First-principles data

Compound & Space group & System & Functional & Result & experimental value \\
\hline
tetragonal Cu$_{2}$HgSiS$_{4}$ & #121 & pressure: 4 GPa & PBEsol & calculated smallest direct gap 0.618 eV & - \\
MgCdGe2O4 & Pmm2 & - & HSE06 & calculated smallest direct gap 1.178 eV & - \\
tetragonal MgC$_{2}$ & #136 & biaxial ε$_{∥}$ = +3%, (100) plane & r²SCANh & calculated smallest direct gap 3.945 eV & - \\
Ga2Al4Sb3As3 & Cm & - & PBE0 & calculated smallest direct gap 1.451 eV & - \\
trigonal NaMgScI$_{6}$ & #149 & - & HSE06 & calculated smallest direct gap 3.406 eV & - \\
rhombohedral HgSnF$_{6}$ & #148 & - & GW (G0W0@HSE06) & calculated smallest direct gap 6.381 eV & - \\
cubic Ba$_{6}$ZrO$_{8}$ & #225 & sheared by +4.5% between the [110] and [001] axes & HSE06 & calculated smallest direct gap 4.001 eV; energy relative to the unstrained cell 5.416 meV/atom; shear stress 1.881 GPa & - \\
orthorhombic SiSn & #58 & - & rMGGAC & calculated smallest direct gap 1.184 eV & - \\
anatase-type ZrO$_{2}$ & #141 & - & HSE06 & calculated smallest direct gap 5.825 eV; energy relative to the Pbcn structure -16.42 meV/atom & ZrO2 (monoclinic, P21/c): smallest direct gap 5.3 eV (electron energy loss spectroscopy) \\
CdAlSbS & R3m & - & PBEsol & calculated smallest direct gap 0.183 eV & - \\
monoclinic Ag$_{2}$CdSiSTe$_{3}$ & #8 & - & r²SCAN & calculated smallest direct gap 0.750 eV & - \\
monoclinic C$_{8}$H$_{18}$N$_{2}$O$_{4}$ & #12 & pressure: 2 GPa & r²SCAN+D3(BJ) & calculated smallest direct gap 5.322 eV & - \\